crystal & space group & system & functional & average volume per atom [A^3/atom] & measured \\
\hline
tribarium silicate (Ba$_{3}$SiO$_{5}$) & No. 140 & - & mBEEF & 17.0 & volume = 16.62 Å³/atom (diffraction) \\
CaRu$_{2}$S$_{6}$ & No. 162 & - & DFT-HSE06 & 17.9 & - \\
ordered Sc$_{0.4}$Ga$_{0.6}$N & No. 44 & - & DFT-HSE06 & 12.5 & - \\
BaSrMg$_{4}$Ag$_{6}$ & No. 191 & +4.5% (10$\bar{1}$0) biaxial strain & DFT-r2SCAN & 24.7 & - \\
BeCu2SnS4 & I-42m & - & DFT-PBEsol & 17.9 & - \\
LiAgZnGeTe$_{4}$ & No. 82 & - & DFT-HSE06 & 30.1 & - \\
wurtzite cadmium sulphide & - & uniaxially strained by -2% along [11$\bar{2}$0] & DFT-PBEsol & 24.7 & unstrained CdS (P63mc): volume = 25.12 Å³/atom (diffraction) \\
CaTe & P63/mmc & - & DFT-r2SCAN & 32.8 & CaTe (Fm-3m): volume = 31.93 Å³/atom (diffraction) \\